First-principles data

evGW0 gives chalcopyrite BeGeN₂ a calculated E_g of 5.14 eV. Experimentally, BeGeN2 (Pmc21) has a band gap of 4.9 eV (powder, diffuse reflectance).
HSE06+D3 predicts that Ca3MgTeSeBr4 [R3m] has a calculated E_g of 3.12 eV.
r2SCAN gives GeNb2N4 [P41212] a calculated E_g of 0.00 eV.
TASK gives Ba3MgGeN4 [Pnna] a calculated E_g of 2.88 eV.
HSE06 gives rhombohedral LaN [R3m, rhombohedral] a calculated E_g of 1.66 eV.
HSE06 gives α-NiS [P6₃/mmc, hexagonal] a calculated E_g of 2.17 eV. In experiments on it, the band gap is 0.15 eV (hexagonal NiAs-type, low-temperature phase, single crystal, optical reflectivity).
HSE06+D3 gives BeI2 [Ibam] a calculated E_g of 4.65 eV.
PBEsol predicts that tetragonal AsCd₂I [I4̄2d, tetragonal] has a calculated E_g of 0.60 eV.
r2SCAN gives rhombohedral AgNbO₃ [R3̄, rhombohedral] a calculated E_g of 2.71 eV. In experiments on AgNbO3 (phase not stated), the band gap is 2.8 eV (approximate).
HSE06 gives monoclinic Ag₂GaRb₃S₄ [P2₁/c, monoclinic] a calculated E_g of 3.00 eV.
HSE06 gives rhombohedral Gd₃Ge₄NdO₁₄ [R3̄m, rhombohedral] (remark: 4f levels left out) a calculated E_g of 4.56 eV.
HSE06 gives trigonal Ir₂O₆Sr [P3̄1m, trigonal] a calculated E_g of 1.35 eV.